Calculated properties

Crystal & Space group & System & Method & Result & measured \\
\hline
Hf2ZrSe6 & R-3 & - & r²SCAN+D3(BJ) & unit-cell parameter a 6.516 Å; cell parameter along the c axis 18.59 Å; mass density 6.719 g cm⁻³; average nearest-neighbour interatomic distance 2.670 Å & - \\
rhombohedral Hg3BeTeS3 & R3m & -2.4% [1-100] uniaxial strain & HSE06 hybrid DFT & unit-cell parameter a 8.020 Å; cell parameter along the c axis 10.37 Å; mass density 7.078 g cm⁻³; average nearest-neighbour interatomic distance 2.305 Å; shortest Hg–X distance (X in the first shell) 2.479 Å; d_max from Hg to its first coordination shell 2.740 Å & - \\
rock-salt ScS & Fm-3m & - & r2SCAN meta-GGA & unit-cell parameter a 5.217 Å; mass density 3.603 g cm⁻³; average nearest-neighbour interatomic distance 2.608 Å; Sc–neighbour distance averaged over the 6 closest atoms 2.608 Å & a = 5.166 Å (diffraction), density 3.59 g/cm³ (pycnometry) \\
Mg5ZnO6 & R32 & +1% biaxial strain in the (0001) plane & r2SCAN meta-GGA & unit-cell parameter a 6.079 Å; cell parameter along the c axis 12.54 Å; mass density 3.511 g cm⁻³; average nearest-neighbour interatomic distance 2.024 Å; shortest Mg–X distance (X in the first shell) 2.020 Å; d_max from Mg to its first coordination shell 2.090 Å & - \\
α-N & Pa-3 & at 1.5 GPa & HSE06+D3 & unit-cell parameter a 5.200 Å; mass density 1.323 g cm⁻³; average nearest-neighbour interatomic distance 1.101 Å; shortest N–X distance (X in the first shell) 1.101 Å; d_max from N to its first coordination shell 1.101 Å; ΔV/V -17.53 % & N2 (cubic, Pa-3) at ambient pressure: a = 5.66 Å (cryogenic solid), density 1.03 g/cm³ \\
BaCaMg & I4mm & - & r2SCAN meta-GGA & unit-cell parameter a 4.183 Å; cell parameter along the c axis 14.49 Å; mass density 2.642 g cm⁻³; average nearest-neighbour interatomic distance 3.550 Å; shortest Ba–X distance (X in the first shell) 3.787 Å; d_max from Ba to its first coordination shell 4.315 Å & - \\
orthorhombic NiRuMoW & Pmmm & - & r2SCAN meta-GGA & unit-cell parameter a 3.798 Å; b 3.805 Å; cell parameter along the c axis 3.820 Å; mass density 13.22 g cm⁻³; average nearest-neighbour interatomic distance 2.688 Å & - \\
rhombohedral Ca2Sr6N4Se & R3m & (0001) biaxial strain, ε = +1.6% & HSE06 hybrid DFT & unit-cell parameter a 7.890 Å; cell parameter along the c axis 19.72 Å; mass density 3.470 g cm⁻³; average nearest-neighbour interatomic distance 2.585 Å; shortest Ca–X distance (X in the first shell) 2.500 Å; d_max from Ca to its first coordination shell 2.700 Å & - \\
orthorhombic AuKRbP & Ama2 & - & r2SCAN meta-GGA & unit-cell parameter a 6.327 Å; b 7.495 Å; cell parameter along the c axis 10.04 Å; mass density 4.920 g cm⁻³; average nearest-neighbour interatomic distance 2.890 Å & - \\
Cd3Hg2Se3Te2 & Cm & - & DFT (PBEsol) & unit-cell parameter a 22.98 Å; b 4.431 Å; cell parameter along the c axis 6.245 Å; mass density 6.675 g cm⁻³; average nearest-neighbour interatomic distance 2.673 Å; lattice angle β of the conventional cell 105.7 deg & - \\
cubic dicalcium silicide & - & - & r2SCAN meta-GGA & unit-cell parameter a 7.168 Å; mass density 1.952 g cm⁻³; average nearest-neighbour interatomic distance 3.104 Å; Ca–neighbour distance averaged over the 4 closest atoms 3.104 Å & Ca2Si (Pnma): density 2.12 g/cm³ (X-ray) \\
tetragonal ordered Ga0.25Al0.75Sb & P-4m2 & - & DFT (PBEsol) & unit-cell parameter a 4.358 Å; cell parameter along the c axis 12.28 Å; mass density 4.539 g cm⁻³; average nearest-neighbour interatomic distance 2.664 Å & - \\
rhombohedral Li2CsAs & R-3m & - & DFT (PBEsol) & unit-cell parameter a 4.463 Å; cell parameter along the c axis 18.46 Å; mass density 3.468 g cm⁻³; average nearest-neighbour interatomic distance 2.777 Å & - \\
orthorhombic Ge2N2O & Cmc2_1 & +2% [010] uniaxial strain & r2SCAN meta-GGA & unit-cell parameter a 9.284 Å; b 5.890 Å; cell parameter along the c axis 5.115 Å; mass density 4.495 g cm⁻³; average nearest-neighbour interatomic distance 1.784 Å; shortest N–X distance (X in the first shell) 1.822 Å & Ge2N2O (Cmc21): a = 9.312, b = 5.755, c = 5.105 Å (time-of-flight neutron diffraction, on the paper's own axes) \\
orthorhombic GaScTe3 & Cmc2_1 & - & r²SCAN+D3(BJ) & unit-cell parameter a 4.140 Å; b 21.88 Å; cell parameter along the c axis 6.863 Å; mass density 5.314 g cm⁻³; average nearest-neighbour interatomic distance 2.666 Å & - \\
tetragonal Al2CaTe4 & I422 & - & r2SCAN meta-GGA & unit-cell parameter a 8.185 Å; cell parameter along the c axis 6.703 Å; mass density 4.470 g cm⁻³; average nearest-neighbour interatomic distance 2.748 Å & - \\
tetragonal Cu7Ag & P4/mmm & - & r2SCAN meta-GGA & unit-cell parameter a 2.633 Å; cell parameter along the c axis 14.08 Å; mass density 9.397 g cm⁻³; average nearest-neighbour interatomic distance 2.521 Å & - \\
monoclinic Cd2HgSSe2 & Cm & - & r2SCAN meta-GGA & unit-cell parameter a 7.426 Å; b 4.291 Å; cell parameter along the c axis 10.50 Å; mass density 6.109 g cm⁻³; average nearest-neighbour interatomic distance 2.606 Å; S–neighbour distance averaged over the 4 closest atoms 2.578 Å & - \\
orthorhombic Ni3S & Cmcm & (001) biaxial strain, ε = +4.5% & r2SCAN meta-GGA & unit-cell parameter a 6.966 Å; b 5.162 Å; cell parameter along the c axis 5.178 Å; mass density 7.424 g cm⁻³; average nearest-neighbour interatomic distance 2.172 Å; shortest Ni–X distance (X in the first shell) 2.122 Å & - \\
CsClF6 & R-3 & +0.8% biaxial strain in the (0001) plane & r2SCAN meta-GGA & unit-cell parameter a 7.841 Å; cell parameter along the c axis 7.863 Å; mass density 3.360 g cm⁻³; average nearest-neighbour interatomic distance 1.967 Å; shortest Cl–X distance (X in the first shell) 1.797 Å; d_max from Cl to its first coordination shell 1.797 Å & - \\
HfZr2VN2 & Amm2 & - & r2SCAN meta-GGA & unit-cell parameter a 3.182 Å; b 7.719 Å; cell parameter along the c axis 7.072 Å; mass density 8.410 g cm⁻³; average nearest-neighbour interatomic distance 2.136 Å; V–neighbour distance averaged over the 3 closest atoms 2.035 Å & - \\
cubic TaGe & P2_13 & - & r2SCAN meta-GGA & unit-cell parameter a 5.109 Å; mass density 12.63 g cm⁻³; average nearest-neighbour interatomic distance 2.588 Å & - \\
TiIrRhIn & I-4m2 & +1% biaxial strain in the (001) plane & r2SCAN meta-GGA & unit-cell parameter a 4.262 Å; cell parameter along the c axis 6.929 Å; mass density 12.08 g cm⁻³; average nearest-neighbour interatomic distance 2.746 Å; shortest Ti–X distance (X in the first shell) 2.746 Å; d_max from Ti to its first coordination shell 3.014 Å & - \\
NdOs2Al2B & P4/mmm & - & DFT (PBEsol) & unit-cell parameter a 4.187 Å; mass density 10.11 g cm⁻³; average nearest-neighbour interatomic distance 2.356 Å & - \\